{"compound": "As1 Ga1", "method": "PBEsol", "longitudinal acoustic velocity (polycrystalline average) [km s⁻¹]": 4.885, "polycrystalline transverse sound velocity [km s⁻¹]": 2.847, "elastic-constant Debye temperature TD [K]": 332.1, "measured": "longitudinal speed of sound 5.15 km/s (acoustic velocity for backward Brillouin scattering), transverse speed of sound 3.35 km/s (300 K), Debye temperature 344 K (0 K)"}
{"compound": "(010)-oriented Ge1 Ni1 Pd1 Si1 surface", "space_group": "Pmn2₁, #31", "system": "5.7 Å slab", "method": "PBE", "mean nearest-neighbor separation [Å]": 2.376, "z_max − z_min of the slab's atomic positions [Å]": 4.756, "minimum distance between any two atoms [Å]": 2.302}
{"compound": "cubic Ca₃NAs", "method": "HSE06@PBE", "theoretical VBM–CBM gap [eV]": 1.78}
{"compound": "B1 O4 Sb1", "space_group": "I-4, #82", "method": "r2SCAN", "theoretical VBM–CBM gap [eV]": 3.38}
{"compound": "(001)-oriented cubic V₄GaS₈ surface", "system": "14.4 Å slab", "method": "r2SCAN", "theoretical VBM–CBM gap [eV]": 0.00, "measured": "bulk V4GaS8 (cubic lacunar spinel, F-43m): band gap 0.26 eV (single crystal, 300 K, infrared reflectivity)"}
{"compound": "Ge1 Mo1 Si1", "space_group": "Fdd2, #43", "method": "PET-MAD-S 1.6 (machine-learned potential)", "Hill shear modulus [GPa]": 126.5, "E_Hill [GPa]": 304.3, "Poisson's ratio (Voigt–Reuss–Hill average)": 0.203, "longitudinal acoustic velocity (polycrystalline average) [km s⁻¹]": 6.632, "polycrystalline transverse sound velocity [km s⁻¹]": 4.049, "elastic-constant Debye temperature TD [K]": 550.9}
{"compound": "Ga1 O3 Sc1", "space_group": "R3c, #161", "system": "Sn_{Sc}, 25% Sn substitution", "method": "PBEsol", "length of lattice vector a [Å]": 5.222, "c-axis lattice parameter [Å]": 13.74, "doped-site bond distance d_avg, averaged over the 6 nearest neighbours [Å]": 2.212, "relative variation of the volume per atom [%]": 2.323}
{"compound": "(010)-oriented Mo2 Ta3 W1 surface", "space_group": "Amm2, #38", "system": "4.8 Å slab", "method": "r2SCAN", "surface energy [J m-2]": 3.34}
{"compound": "wurtzite InP", "space_group": "P6₃mc, #186", "method": "r2SCAN", "length of lattice vector a [Å]": 4.168, "c-axis lattice parameter [Å]": 6.842, "calculated density [g/cm³]": 4.704, "mean nearest-neighbor separation [Å]": 2.555, "minimum distance between any two atoms [Å]": 2.555, "measured": "InP (F-43m): density 4.79 g/cm³ (300 K); InP (P63mc): a = 4.142, c = 6.801 Å (nanostructure, X-ray diffraction)"}
{"compound": "NiB", "space_group": "Cmcm", "method": "PBEsol", "mean density of states in a window of roughly ±0.2 eV centred on EF [states/eV per atom]": 0.303, "average vF [10⁵ m/s]": 4.319}
{"compound": "In1 Sb1 Se3", "space_group": "R3m, #160", "system": "atomically thin sheet, 2-layer", "method": "r²SCAN+D4", "remark": "doubtful", "electron affinity (EA) [eV]": 5.45}
{"compound": "(100)-oriented La1 Ni2 P2 surface", "space_group": "I4/mmm, #139", "system": "7.9 Å slab", "method": "r²SCAN+rVV10", "WF [eV]": 3.89}
{"compound": "(100)-oriented Mo2 W1 surface", "space_group": "Fmmm, #69", "system": "7.8 Å slab", "method": "EAM (force field)", "surface energy [J m-2]": 2.66}
{"compound": "Ni1 Si1", "system": "slab model of the (001) surface, about 11 Å thick, with germanium in place of the outermost silicon", "method": "PBE", "mean density of states in a window of roughly ±0.2 eV centred on EF [states/eV per atom]": 0.404}
{"compound": "In3 S1 Se1 Te1", "space_group": "Cm, #8", "system": "atomically thin sheet, 2-layer", "method": "LDA", "remark": "doubtful", "electron affinity (EA) [eV]": 4.71}
{"compound": "Ni3 Pt1", "space_group": "C2/m, #12", "method": "PET-OMat-S (machine-learned potential)", "formation energy [eV per atom]": -0.06}
{"compound": "(100)-oriented orthorhombic ZnSiN₂ surface", "space_group": "Pna2₁, #33", "system": "5.2 Å slab", "method": "HSE06@PBE", "electron affinity (EA) [eV]": 2.90}
{"compound": "delafossite AgCrO2", "space_group": "R-3m", "system": "Pb substituting for Ag, 1 in 7", "method": "PBE", "remark": "not the ground state", "total magnetic moment per cell [μB]": 19.99, "largest atomic spin magnetic moment [μB]": 2.762}
{"compound": "In1 N2 Y1", "space_group": "I4₁/amd, #141", "method": "r²SCAN+rVV10", "remark": "doubtful: it includes the strain energy of another functional's geometry", "formation energy [eV per atom]": -1.06}
{"compound": "(110)-oriented Cu1 Sn4 surface", "space_group": "Ccce, #68", "system": "8.3 Å slab", "method": "PBEsol", "surface energy [J m-2]": 0.53}
{"compound": "cubic HgTe", "space_group": "F-43m, #216", "method": "PBEsol", "calculated density [g/cm³]": 7.892, "mean nearest-neighbor separation [Å]": 2.820, "average distance between Hg and its 4 nearest neighbours [Å]": 2.820, "measured": "density 8.21 g/cm³ (zincblende)"}
{"compound": "Al1 As2 In2 Sb1", "space_group": "P3m1, #156", "system": "Vac_{Sb}×, supercell size: 24 atoms", "method": "PBEsol", "remark": "doubtful: the moment doesn't fit the electron count, so bands are partly filled on this k-mesh", "total magnetic moment per cell [μB]": 0.666, "largest atomic spin magnetic moment [μB]": 0.065}
{"compound": "MgAu2TiGe2", "space_group": "R3m", "system": "(11-20) surface, 4.3 Å film", "method": "PBEsol", "mean nearest-neighbor separation [Å]": 2.517, "z_max − z_min of the slab's atomic positions [Å]": 3.106, "minimum distance between any two atoms [Å]": 2.454}
{"compound": "alpha-PbO", "system": "atomically thin sheet, 4-layer", "method": "rev-vdW-DF2", "IP [eV]": 4.38}
{"compound": "In3GaP2As2", "space_group": "Cm", "system": "(010) surface, 10.4 Å film", "method": "MS2", "electron affinity (EA) [eV]": 4.17}
{"compound": "Ge4 S1 Se2 Te1", "space_group": "R3m, #160", "system": "Teᵢ×, supercell size: 32 atoms", "method": "PBE0", "theoretical largest spacing between adjacent energy levels near the Fermi level [eV]": 1.205, "theoretical E_LUMO − E_HOMO [eV]": 1.205}
{"compound": "Al1 As1 Ga1 N1", "space_group": "R3m, #160", "system": "Vac_{N}×, supercell size: 28 atoms", "method": "PBE", "mean radial shift ⟨Δr⟩ of the defect's first neighbours (negative if inward) [Å]": -0.172, "largest host-atom relaxation distance [Å]": 1.678}
{"compound": "rhombohedral Sb2Te3", "space_group": "R-3m", "system": "neutral Sb interstitial, 35-atom cell, Sb-rich", "method": "rev-vdW-DF2", "remark": "doubtful", "E_f [eV]": 2.04}
{"compound": "scheelite-type ZrGeO₄", "method": "PBE", "theoretical VBM–CBM gap [eV]": 3.99}
{"compound": "(11-20)-oriented Na1 Sb1 Se1 Te1 surface", "space_group": "R3m, #160", "system": "4.2 Å slab", "method": "SCAN", "IP [eV]": 4.66}
{"compound": "(11-20)-oriented C1 Ca1 F1 K1 O3 surface", "space_group": "P-6m2, #187", "system": "10.3 Å slab", "method": "WC", "IP [eV]": 5.43}
{"compound": "Ge1 Si4 Sn1", "space_group": "P3m1, #156", "method": "SCAN", "directionally averaged hole effective mass (harmonic mean) [m_e]": 0.174}